Computed values

Ti2Ni2InP in R3m | PET-OMat-S+D3(BJ) (machine-learned potential) | min. optical phonon freq. at Γ (imag. as negative) 125.6 1/cm
tetragonal strontium magnesium tungstate, (001) plane strained biaxially by -3.6% | PBE | min. optical phonon freq. at Γ (imag. as negative) 107.1 1/cm | relative permittivity εr (electronic contribution, averaged over directions) 4.371 | directionally averaged long-wavelength refractive index 2.091 | linear birefringence (e-ray index minus o-ray index) 0.025
SrZnSeTe in R3m | GLLB-SC | computed E_gap 1.88 eV
CaIn2Si2O8 in P-3c1 | revPBE+D3(BJ) | computed direct gap Eg,dir 2.877 eV
indium fluoride (InF₃) in R-3c, under 5 GPa pressure | PET-MAD-S 1.6 (machine-learned potential) (remark: without LO-TO splitting) | highest Γ-point phonon frequency 599 1/cm
Ru₄HgPb in P-6m2 | LDA (remark: doubtful: it includes the strain energy of another functional's geometry) | formation energy per atom 0.63 eV per atom
CdSn₂Se₂Te in C2/c, ordered, space group C2, 56% unlike pairs | PBEsol | formation energy per atom -0.38 eV per atom
cubic barium chloride in Fm-3m | PBE+D3(BJ) | atomic volume 32.5 Å^3/atom [measured: volume = 32.95 Å³/atom (diffraction)]
GaBP2 in P-4m2, on the lattice of AlBP2 | PBE | computed E_gap 0.31 eV
YSc2InN4 in P4mm, -2.25% biaxial strain in the (001) plane, other dimensions held | PBEsol | average nearest-neighbor distance 2.200 Å | minimum distance from Y to its nearest neighbors 2.266 Å | longest Y–neighbour distance in the first coordination sphere 2.433 Å
BeZn₂S₂Se in P3m1 | PET-OMAD-S (machine-learned potential) | stiffness matrix element C44 31.26 GPa | Poisson's ratio (Hill) 0.295 | vL (polycrystal) 5.397 km/s | S-wave velocity of the polycrystalline material 2.912 km/s | Debye temperature derived from elastic moduli 365.6 K
Pt₂Ni₂GeSi₃ in Pm | PET-OMat-S (machine-learned potential) | min. optical phonon freq. at Γ (imag. as negative) 63.71 1/cm
AlB3As4 in P-6m2 | PBE+D3(BJ) | atomic volume 19.8 Å^3/atom
Sc2O3 in P-3m1, +1.2% uniaxial strain along [11-20] | PBEsol | atomic volume 10.9 Å^3/atom [measured: unstrained Sc2O3 (Ia-3): volume = 11.89 Å³/atom (296 K, diffraction)]
MgSc₂HfO₆ in Imm2 | r2SCAN | atomic volume 11.9 Å^3/atom
ZrSi3C2Ge2 in P3m1 | rVV10 | electronic DOS in a window of about ±0.2 eV centered on the Fermi energy 0.316 states/eV per atom
TiRu₃O₈ in C2/m, uniaxial [001] strain of -3%, laterally clamped | LDA | electronic DOS in a window of about ±0.4 eV centered on the Fermi energy 0.665 states/eV per atom | total energy per atom referenced to zero strain 9.555 meV per atom | uniaxial stress σ (positive in tension) -9.437 GPa
Nb₂TiN₃ in P2/m, lattice fixed to that of Hf₂TiN₃ | PBE | electronic DOS in a window of about ±0.4 eV centered on the Fermi energy 0.526 states/eV per atom
pyrargyrite silver thioantimonite | PBEsol | a-axis lattice constant 10.64 Å | cell parameter along the c axis 9.116 Å | mass density 6.040 g/cm3 | average nearest-neighbor distance 2.418 Å [measured: a = 11.052, c = 8.718 Å (299 K, powder XRD), density = 5.8 g/cm³ (pyrargyrite)]
copper gallium oxide (CuGaO₂) in P4mm | LDA | electronic DOS in a window of about ±0.2 eV centered on the Fermi energy 0.333 states/eV per atom | mean carrier speed at the Fermi energy 5.441 10⁵ m/s
Zn4AlVO8 in P2/m | PBE | a-axis lattice constant 5.243 Å | b-axis lattice constant 2.985 Å | cell parameter along the c axis 9.434 Å | mass density 5.270 g/cm3 | average nearest-neighbor distance 1.908 Å | cell angle beta (conventional cell) 94.24 deg
T-lanthanum cuprate in I4/mmm | PW91 | electronic DOS in a window of about ±0.2 eV centered on the Fermi energy 0.157 states/eV per atom
Co₃Ni₄Cu in P2/m | SevenNet-0 (machine-learned potential) | atomic volume 11.0 Å^3/atom
ScSi2TaO8 in I-4m2, +1.5% biaxial strain in the (110) plane | rSCAN | orientationally averaged effective hole mass (harmonic average) 2.410 m_0